In2GaAl3Sb6 [P3m1] by PBE -> elastic constant C44 19.85 GPa, Poisson's ratio (Hill average) 0.265, Vickers hardness (empirical estimate) 3.626 GPa, longitudinal speed of sound in a polycrystal 3.962 km/s, transverse speed of sound in a polycrystal 2.242 km/s, elastic Debye temperature 233.4 K
TiNbCo4 [Pmma], +1.6% biaxial strain in the (010) plane by PBEsol (remark: doubtful) -> magnetic moment 0.28 μB/atom
CuPt-ordered InAs0.5Sb0.5 [R3m] by revPBE+D3(BJ) -> computed band gap 0.00 eV [experiment: InAs0.5Sb0.5 (alloy, zinc blende, F-43m): band gap = 0.11 eV (film, 5 K, magneto-infrared transmission)]
LaFeO3 [Pm-3m], at a pressure of 3 GPa by PBEsol -> volume 10.9 Å³/atom [experiment: LaFeO3 (Pnma) at ambient pressure: volume = 12.11 Å³/atom (diffraction)]
W3Mn3Pt2 [P-6m2], -3% biaxial strain parallel to (11-20) by PBE -> density of states within about 0.2 eV of the Fermi level 0.852 states/eV per atom, energy relative to the unstrained cell 34.35 meV/atom, mean in-plane stress, positive in tension -13.16 GPa
3C-SiC, -1.2% uniaxial strain parallel to [001] by EDIP (force field) -> lowest optical phonon at the zone centre (negative if imaginary) 1087 cm⁻¹
AgIrCo2 [P4/mmm] by PBEsol -> volume 13.0 Å³/atom
VF2Cl [P4/mmm] by PBE -> lattice constant a 3.890 Å, lattice constant c 4.776 Å, density 2.858 g/cm³, mean distance to the nearest neighbour 2.056 Å, shortest distance from Cl to its first shell of neighbours 2.388 Å, longest distance from Cl to its first shell of neighbours 2.388 Å
Bi2FeAlO6 [R-3], +1% biaxial strain parallel to (0001) by PBE (remark: doubtful) -> computed band gap 0.75 eV
V4P2O [P-6m2] by PBEsol -> lattice constant a 3.494 Å, lattice constant c 8.378 Å, density 5.280 g/cm³, mean distance to the nearest neighbour 2.083 Å, shortest distance from P to its first shell of neighbours 2.234 Å, longest distance from P to its first shell of neighbours 2.850 Å
alpha-Si3N4, (0001) biaxial strain, ε∥ = -2.25%, ε⊥ = 0 by PBEsol (remark: doubtful) -> energy relative to the unstrained cell 19.17 meV/atom
AgYS2 [R-3m] by PBE (remark: doubtful) -> hole mass (harmonic mean over directions) 0.592 m_e
HfSiC2 [P63mc], at a pressure of 5 GPa by PBEsol (remark: without LO-TO splitting) -> highest zone-center phonon 863 cm-1
Ca2BiNbO6 [Pmm2] by HSE06@PBE -> computed band gap 2.57 eV
Ba2AlPSe6 [P4/mmm], fixed Ba2AlVSe6 cell by PW91 -> computed band gap 0.00 eV
Ruddlesden-Popper Sr2ZrO4 by PBE (remark: doubtful) -> electron effective mass 0.54 m_e
ordered CdS0.5Se0.5 [P3m1], at a pressure of 0.5 GPa by SevenNet-l3i5 (machine-learned potential) (remark: without LO-TO splitting) -> highest zone-center phonon 246 cm-1
ordered In0.25Ga0.75Te0.5Se0.5 [P3m1] by PET-OMat-S+D3(BJ) (machine-learned potential) -> shear modulus (Hill average) 17.13 GPa, Young's modulus (Hill average) 42.87 GPa, elastic constant C11 73.07 GPa, elastic constant C12 22.80 GPa, elastic constant C13 11.90 GPa, elastic constant C33 37.00 GPa
Li4SrSe2Cl2 [P4/mmm] by PET-MAD-S 1.6 (machine-learned potential) -> bulk modulus 26 GPa
ordered Na0.5Li0.5MgF3 [Amm2], at a pressure of 5 GPa by PET-OMat-S+D3(BJ) (machine-learned potential) -> volume 9.9 Å³/atom
In3SbSeTe5 [Cm] by PBEsol+D3 (remark: doubtful: it includes the strain energy of another functional's geometry) -> formation energy -0.25 eV/atom
NbWCN [P3m1] by PBEsol -> density 11.90 g/cm³, mean distance to the nearest neighbour 2.195 Å, lattice constant a 2.903 Å, lattice constant c 5.788 Å, mean distance from the W site to its 6 nearest neighbours 2.187 Å
VCo2NiSi2 [Pmc21] by PBE -> magnetic moment 0.32 μB/atom
Pt3PdSiGe3 [Pm], on the lattice of Pt3NiSiGe3 by PBEsol -> mean distance to the nearest neighbour 2.444 Å, mean distance from the Pd site to its 10 nearest neighbours 2.682 Å